| compound | symmetry | case | theory | remark | average volume per atom [Å3/atom] | expt. |
|---|---|---|---|---|---|---|
| AuCu2 | P-3m1, #164 | - | MS2 | - | 13.7 | - |
| Zr2SiGeO8 | Cm, #8 | - | SevenNet-0 (machine-learned potential) | - | 13.1 | - |
| Pb2Au | I4/mcm, #140 | - | LDA | - | 24.6 | volume 25.13 Å³/atom (diffraction) |
| Cu2CoSnS4 | I-42m | - | PET-OMat-S (machine-learned potential) | not the ground state | 19.8 | volume 19.63 Å³/atom (diffraction) |
| W2MoSi6 | C222, #21 | ε_biax = -0.5% in the (001) plane | PET-OMAD-S+D3(BJ) (machine-learned potential) | - | 12.8 | - |
| GaAl6N7 | R3m, #160 | ε_biax = -3% in the (0001) plane | PET-OMAD-S+D3(BJ) (machine-learned potential) | - | 9.9 | - |
| Hf3Zr2O10 | I4/mmm | - | GGA-PBEsol | - | 10.7 | - |
| tetragonal HfO2 | - | - | vdW-DF-cx | - | 11.0 | HfO2 (P21/c): volume 11.53 Å³/atom (diffraction) |
| ScGaO3 | R3c, #161 | ε_biax = +2% in the (0001) plane | PET-MAD-S 1.6+D3(BJ) (machine-learned potential) | - | 10.8 | - |
| Zr3Si3Sb8 | P-6, #174 | - | PET-OMAD-S (machine-learned potential) | - | 23.3 | - |
| LaAlO3 | I4/mcm | at 9 GPa | LDA | - | 10.1 | LaAlO3 (Pm-3m) at ambient pressure: volume 11.08 Å³/atom (diffraction) |
| Pt7Sb | Fm-3m, #225 | - | r2SCAN+SOC | - | 15.9 | - |